Q: What does HSE give for SnPd (space group P2₁3, cubic)?
A: The average volume per atom is 18.6 Å³/atom.
Experiment gives SnPd (Pnma) a volume of 18.74 Å³/atom (diffraction).

Task: estimate the GGA-PBEsol result for Fe₂SrBaS₆ (space group Fm3̄m, cubic).
Answer: average volume per atom 19.5 Å³/atom

Q: What does PBEsol0 give for AuLiH₂ (space group R3̄m, rhombohedral) (-2% uniaxial strain parallel to [112̄0])?
A: The average volume per atom is 10.2 Å³/atom.

Task: estimate the HSE result for Ir₂CaAs₂ (space group I4/mmm, tetragonal).
Answer: average volume per atom 18.9 Å³/atom